Computed values

* Sn₂CGe in P6̄m2: LDA density of states within about 0.2 eV of the Fermi energy 0.664 states/eV per atom
* WC-type hafnium(III) nitride: LDA density of states within about 0.2 eV of the Fermi energy 0.726 states/eV per atom, average Fermi velocity 3.557 10⁵ m/s, energy relative to the rock-salt phase 407.3 meV/atom
* VSnSe3S, sheet, +0.8% biaxial strain in its plane: PBE density of states within about 0.2 eV of the Fermi energy 0.413 states/eV per atom, spin polarization near the Fermi level 54.33 %, maximum atom-resolved spin moment 1.133 μB
* PtNiSi₂ in Pmc2₁: PBEsol density of states within about 0.2 eV of the Fermi energy 0.238 states/eV per atom
* ZnGa₂ in I4/mcm: LDA density of states within about 0.2 eV of the Fermi energy 0.338 states/eV per atom
* TaNb₃P₄ in Pm: r²SCAN density of states within about 0.2 eV of the Fermi energy 0.621 states/eV per atom
* InAlO3 in Pm-3m, on the lattice of LaAlO3: PBEsol density of states within about 0.2 eV of the Fermi energy 0.284 states/eV per atom
* SnAs₂Se₂Te₂ in R3m, in the unit cell of SnSb₂Se₂Te₂: rev-vdW-DF2 (remark: doubtful) density of states within about 0.2 eV of the Fermi energy 0.066 states/eV per atom
* ScAg2In in Fm-3m, on the lattice of ScAg2Al: PBE density of states within about 0.2 eV of the Fermi energy 0.371 states/eV per atom, average Fermi velocity 6.255 10⁵ m/s, intraband plasma frequency ωp (isotropic average) 4.671 eV, direction-averaged resistivity scaling figure of merit (ρ0λ) 14.53 10⁻¹⁶ Ω m²
* TiNbCu₃ in I4mm, applied [110]–[001] shear of +2.25%: PBEsol density of states within about 0.2 eV of the Fermi energy 0.607 states/eV per atom, spin polarization near the Fermi level 0.38 %, maximum atom-resolved spin moment 0.186 μB, energy difference ΔE with respect to the unstrained lattice 1.739 meV/atom, shearing stress (τ) 1.801 GPa
* CuSnO₂ in P4mm, (001) biaxial strain, ε = +1.5%: LDA (remark: doubtful) density of states within about 0.2 eV of the Fermi energy 0.426 states/eV per atom, average Fermi velocity 3.441 10⁵ m/s
* RuFeSi₄ in R3̄m: revPBE density of states within about 0.2 eV of the Fermi energy 0.571 states/eV per atom
* TiCo2Al in P4/mmm: PBE+D2 density of states within about 0.2 eV of the Fermi energy 0.547 states/eV per atom, average Fermi velocity 2.971 10⁵ m/s, spin polarization near the Fermi level 35.73 %, maximum atom-resolved spin moment 0.519 μB [lab value: TiCo2Al (Fm-3m): ordered moment 0.35 μB (for Co)]
* Ru₅Mo₃ in R32: PBEsol (remark: doubtful) density of states within about 0.2 eV of the Fermi energy 0.997 states/eV per atom
* TiMo₃N₄ in P6̄m2, (112̄0) plane strained biaxially by +3%, remaining dimensions unchanged: PBE density of states within about 0.2 eV of the Fermi energy 0.467 states/eV per atom, energy difference ΔE with respect to the unstrained lattice 41.49 meV/atom, half-trace of the in-plane stress tensor (compression negative) 20.83 GPa
* PdAuSn₆Bi₂ in C2: PBE density of states within about 0.2 eV of the Fermi energy 0.433 states/eV per atom